Within r2SCAN+rVV10, ThRb2Cl6 in Fm-3m is found to have a magnetic moment of 0.00 μB per atom.
Within r2SCAN meta-GGA, Rh2LaP2 in P4/nmm is found to have a bulk modulus of 162 GPa.
monoclinic double perovskite CrSr2SbO6 in C2/m was studied in PBEsol+DMFT at 600 K, paramagnetic, where its largest equal-time local moment ⟨m_z²⟩^(1/2) from dynamical mean-field theory (DMFT) equals 3.06 Bohr magnetons, its maximum persistent local magnetic moment along one axis in the paramagnetic state (DMFT) equals 2.9 Bohr magnetons and its paramagnetic bandgap E_g calculated with DMFT equals 2.1 eV.
CoTcF6 in R-3 was studied in r2SCAN meta-GGA, where its ρ equals 4.43 g/cm³ and its atomisation energy per atom equals 4.43 eV/atom.
Within r2SCAN+rVV10, K2SiS3 in C2/m is found to have a magnetic moment of 0.00 μB per atom.
TcMnSm2O6 in P21/c was studied in HSE06 hybrid DFT, where its mean atomic volume equals 12.3 A^3/atom.
CaCu5-type Fe5Y in P6/mmm was studied in r2SCAN meta-GGA, where its heat of formation equals 0.01 eV/atom.
Within r2SCAN meta-GGA, ZrNiLi2O4 in I-4m2 is found to have a shear modulus of elasticity of 98 GPa and a modulus of elasticity in tension of 239 GPa.
Within r2SCAN+U, CoCaF6 in R-3 (remark: the magnetic order is undecided) is found to have a largest local moment of 0.89 Bohr magnetons and a min(E_non-FM) − E_FM of 0.0 meV per magnetic atom.
Within r2SCAN+U, TaCoBa2O6 in P4/mbm is found to have a largest local moment of 2.84 Bohr magnetons, a μ_0M of 0.00 T and a min(E_non-FM) − E_FM of -155 meV per magnetic atom.
yavapaiite-type BaTiP2O8 was studied in r2SCAN meta-GGA, where its magnetic moment equals 0.00 μB per atom.
Within r2SCAN meta-GGA, Ba2LaCu2TaO8 in P4/mmm is found to have a heat of formation of -2.65 eV/atom.
SiONH in Pna21 was studied in r2SCAN meta-GGA, where its magnetic moment equals 0.00 μB per atom.
BiCdWO8As in I-4 was studied in HSE06 hybrid DFT, where its calculated minimum vertical gap between the valence and conduction bands equals 4.45 eV, its bandgap calculated with spin–orbit coupling (SOC) equals 3.77 eV, its ρ equals 7.82 g/cm³ and its energy above the lowest-energy combination of other phases equals 32 meV atom⁻¹.
Within r2SCAN+rVV10, VMnO4 in P-1 is found to have a largest local moment of 3.10 Bohr magnetons, a μ_0M of 0.00 T and a min(E_non-FM) − E_FM of -45.3 meV per magnetic atom.
Experimentally, BiOF (E0_1 type, P4/nmm) has a density of 9.1 g/cm³. Experimentally, BiOF (P4/nmm) has a band gap of 3.64 eV (optical gap). Within HSE06 hybrid DFT, BiOF in Cc is found to have a calculated minimum vertical gap between the valence and conduction bands of 5.23 eV, a ρ of 6.16 g/cm³ and an energy above the lowest-energy combination of other phases of 126 meV atom⁻¹.
Within DFT (PBE), La2SeS2 in Pnma is found to have a heat of formation of -2.16 eV/atom.
Within r2SCAN meta-GGA, PbRh2Ba in R-3m is found to have a mean atomic volume of 22.3 A^3/atom.
Zn3AgLa in Cmcm was studied in r2SCAN meta-GGA, where its ρ equals 7.30 g/cm³, its atomisation energy per atom equals 2.56 eV/atom and its density of states at the Fermi level equals 0.76 per eV per atom.
Within DFT (PBE), K2B3H11 in Cm is found to have a ρ of 1.05 g/cm³, an energy above the lowest-energy combination of other phases of 29 meV atom⁻¹ and an atomisation energy per atom of 3.14 eV/atom.
Within r2SCAN meta-GGA, InSCl in P21/m is found to have a mean atomic volume of 26.1 A^3/atom.
Within r2SCAN meta-GGA, VPbNaO4 in P-1 (treated as non-magnetic) is found to have a heat of formation of -2.13 eV/atom.
In experiments on LuLiF4 (I41/a), the band gap is 11.0 eV (scheelite). Within HSE06 hybrid DFT, scheelite LuLiF4 is found to have a calculated minimum vertical gap between the valence and conduction bands of 10.07 eV.
CrMn2NaO6 in P63/mcm was studied in r2SCAN+U (remark: the magnetic order is undecided), where its largest local moment equals 2.75 Bohr magnetons, its μ_0M equals 0.84 T and its min(E_non-FM) − E_FM equals 0.0 meV per magnetic atom.